Calculated properties

1. MgHg2Zn2Te5 [#160]: PET-OMat-S (machine-learned potential) (remark: without LO-TO splitting) ω_max(Γ) 261 cm⁻¹
2. LiZrNO [#59], lattice fixed to that of LiTiNO: PBEsol (remark: without LO-TO splitting) ω_max(Γ) 766 cm⁻¹
3. InAlB2N4 [#6]: PET-OMAD-S (machine-learned potential) (remark: without LO-TO splitting) ω_max(Γ) 1072 cm⁻¹
4. TiPt2Se4Te2 [#164]: r2SCAN+D3(BJ) (remark: without LO-TO splitting) ω_max(Γ) 278 cm⁻¹
5. RbAlC2O6 [#148]: PBEsol (remark: without LO-TO splitting) ω_max(Γ) 1434 cm⁻¹
6. SrAgGaN [#129]: PET-MAD-S 1.6 (machine-learned potential) (remark: without LO-TO splitting) ω_max(Γ) 754 cm⁻¹
7. YRu [#221]: PBEsol (remark: without LO-TO splitting) ω_max(Γ) 164 cm⁻¹
8. lithium hafnium chloride [#162]: PET-OMAD-S+D3(BJ) (machine-learned potential) (remark: without LO-TO splitting) ω_max(Γ) 336 cm⁻¹
9. Sc3CoIn2 [#123]: HISS (remark: without LO-TO splitting) ω_max(Γ) 267 cm⁻¹
10. PbHg2ZnTe4 [Pmm2]: PBEsol (remark: without LO-TO splitting) ω_max(Γ) 188 cm⁻¹
11. SiBr3 [R-3], at 3 GPa: rVV10 (remark: without LO-TO splitting) ω_max(Γ) 553 cm⁻¹
12. CsRbTe2 [#26], ε_biax = +1% in the (001) plane: PBEsol (remark: without LO-TO splitting) ω_max(Γ) 155 cm⁻¹
13. Cd3ZnSeTe3 [#160]: PBEsol (remark: without LO-TO splitting) ω_max(Γ) 212 cm⁻¹
14. TiSiC2 [#160]: SevenNet-l3i5 (machine-learned potential) (remark: without LO-TO splitting) ω_max(Γ) 817 cm⁻¹
15. NiAs-type titanium(II) sulfide, -2.4% biaxial strain in (10-10), no Poisson relaxation: MACE-MPA-0 (machine-learned potential) (remark: without LO-TO splitting) ω_max(Γ) 383 cm⁻¹
16. CoPt7 [#139]: MACE-MPA-0 (machine-learned potential) (remark: without LO-TO splitting) ω_max(Γ) 185 cm⁻¹
17. Ti2Pd2GeSi [R3m], +2.4% biaxial strain in the (0001) plane, other dimensions held: PBEsol (remark: without LO-TO splitting) ω_max(Γ) 303 cm⁻¹
18. rutile vanadium dioxide, +2% uniaxial strain parallel to [110]: PET-OMat-S (machine-learned potential) (remark: without LO-TO splitting) ω_max(Γ) 756 cm⁻¹ [measured: unstrained VO2 (low-temperature phase, P21/c): highest zone-centre phonon = 710 cm⁻¹ (infrared-active, E perpendicular to a_m, infrared spectroscopy)]
19. Ru2Al3 [#139], ε_biax = -4.5% in the (110) plane: r2SCAN (remark: without LO-TO splitting) ω_max(Γ) 474 cm⁻¹
20. ZrMoNiSi3 [Amm2]: r2SCAN (remark: without LO-TO splitting) ω_max(Γ) 389 cm⁻¹
21. hexagonal diamond tin: vdW-DF2 (remark: without LO-TO splitting) ω_max(Γ) 162 cm⁻¹ [measured: Sn (beta-Sn, body-centred tetragonal, I41/amd): highest zone-centre phonon = 125.1 cm⁻¹ (300 K, Raman scattering)]
22. BAl3N2As2 [P3m1]: HISS (remark: without LO-TO splitting) ω_max(Γ) 860 cm⁻¹
23. BF2 [#14], at a pressure of 1 GPa: r2SCAN+D3(BJ) (remark: without LO-TO splitting) ω_max(Γ) 1422 cm⁻¹
24. Rh5Pb [#155]: r2SCAN (remark: without LO-TO splitting) ω_max(Γ) 203 cm⁻¹